DFT results

Ba2 Cd1 Hg1 O4 (#31); PBEsol; V/N 17.2 Å3/atom
Ga3 In1 Te4 (#156); HSEsol (remark: doubtful: the step to a band edge, which was taken from another method's bands, may not hold here); calculated Eg^dir 0.881 eV
Pd2CuSn (P-6m2); PBE; D(E) averaged from about 0.2 eV below to about 0.2 eV above EF 0.408 states/eV per atom; average vF 6.268 10⁵ m/s
CrNbCSi (R3m), -2% biaxial strain in the (0001) plane; PBEsol; cell length a 2.910 Å; c-axis length 19.48 Å; theoretical density 6.449 g/cm^3; average nearest-neighbor distance 2.153 Å; shortest Nb nearest-neighbour distance 2.162 Å; longest Nb–X distance (X = first-shell neighbor) 2.162 Å
Ge1 Sn1 (#186); PBEsol; density of states at the Fermi energy 0.026 states/eV per atom
Hf1 Si4 Ti3 (#31), Pmn21 chemical order, 40% hetero-pairs; r2SCAN; D(E) averaged from about 0.4 eV below to about 0.4 eV above EF 0.352 states/eV per atom; E − E(P21/m order, 30% unlike pairs) -0.787 meV per atom
beta-GaAlO3 (C2/m), -1.2% biaxial strain in the (010) plane; PET-MAD-S 1.6 (machine-learned potential); V/N 9.7 Å3/atom
Ge1 O8 Ti3 (#65); GFN1-xTB (tight binding); calculated band gap Eg 1.75 eV
La1 O3 Sc1 (#140); PW91; V/N 13.4 Å3/atom [expt.: La1 O3 Sc1 (Pnma): volume 13.31 Å³/atom (diffraction)]
MgZnTe2 (P-4m2); r2SCAN0; calculated Eg^dir 3.501 eV
CuAlTe2 (P3m1), +1% biaxial strain in the (0001) plane, other dimensions held; PET-MAD-S 1.6+D3(BJ) (machine-learned potential) (remark: without LO-TO splitting); top zone-centre optical mode 373 cm^-1
Ag1 Al2 Co1 (#123), uniaxially strained by +2% along [001]; r2SCAN (remark: without LO-TO splitting); top zone-centre optical mode 353 cm^-1
Cd1 S2 Te2 Zn3 (#115), (001) in-plane biaxial strain of -0.8%; LDA (remark: doubtful); hole effective mass (harmonic mean over directions) 0.228 m_0
Mo3 N2 W1 (#44), (001) in-plane biaxial strain of +3%; PBEsol; V/N 12.1 Å3/atom
Ca1 Cd1 Fe4 O8 (#160); PBE+U; highest spin magnetic moment among all atomic sites 4.099 Bohr magnetons
As4 In5 P1 (#119); MACE-MPA-0 (machine-learned potential) (remark: without LO-TO splitting); top zone-centre optical mode 296 cm^-1
Hf1 O6 Sn1 Zn2 (#14), under biaxial strain of +3% in the (010) plane, other dimensions fixed; PBEsol; hole effective mass (harmonic mean over directions) 1.300 m_0; strain energy per atom 24.18 meV per atom; mean in-plane stress (negative in compression) 11.32 GPa
N3 Sc2 Y1 (#164), uniaxially strained by -0.8% along [11̄00]; PBE; V/N 12.5 Å3/atom
O6 Sn1 Sr2 Ti1 (#225), (001) in-plane biaxial strain of +2%; PBE; hole effective mass (harmonic mean over directions) 1.177 m_0; strain energy per atom 9.575 meV per atom; mean in-plane stress (negative in compression) 5.862 GPa
cubic SrHfO₃; PBE; CBM effective mass 0.49 m_0
MgCdHg2Te4 (Pmm2), -0.75% uniaxial strain along [001]; PBE; V/N 36.0 Å3/atom
Al6 Nb4 Si3 Zn3 (#25), (010) in-plane biaxial strain of +2%; PBEsol; longest Zn–X distance (X = first-shell neighbor) 2.943 Å; lattice strain perpendicular to the (010) planes -1.524 %
Mg2 Pt1 (#225); PBE; theoretical density 6.543 g/cm^3; average nearest-neighbor distance 2.718 Å; cell length a 6.278 Å; ⟨d⟩ from the Mg site to its 4 NNs 2.718 Å
Cd1 Hg1 S4 Zn2 (#156); Stillinger-Weber (force field); c44 27.42 GPa
Se6 Sn2 Ti1, 2D sheet, uniaxial Δa/a0 = +3% at fixed transverse dimensions, with a the shortest lattice vector; HSE06; calculated band gap Eg 0.77 eV
Al1 As2 Ga1 (#156); LDA; θD from the mean sound velocity 353.8 K
Ga1 In1 N2 (#8); r2SCAN; hole effective mass (harmonic mean over directions) 0.175 m_0
rock-salt ScN, uniaxially strained by +1.5% along [001]; TPSS; D(E) averaged from about 0.2 eV below to about 0.2 eV above EF 0.018 states/eV per atom
Mo1 S2, 2D sheet; AM05; valence band maximum below the vacuum level 5.88 eV
KBiTi2O6 (Fm-3m), at 6 GPa; PBE (remark: doubtful); hole effective mass (harmonic mean over directions) 1.425 m_0
Ba1 O6 Sr1 Ti2 (#38); PBE; relative energy E_rel (reference: Pmm2 ordering) 3.029 meV per atom
Ga1 In1 Te3 (#9); PBE; theoretical density 5.334 g/cm^3; average nearest-neighbor distance 2.692 Å; cell length a 13.29 Å; unit-cell parameter b 7.633 Å; c-axis length 8.274 Å; angle β between the conventional lattice vectors a and c 122.6 degrees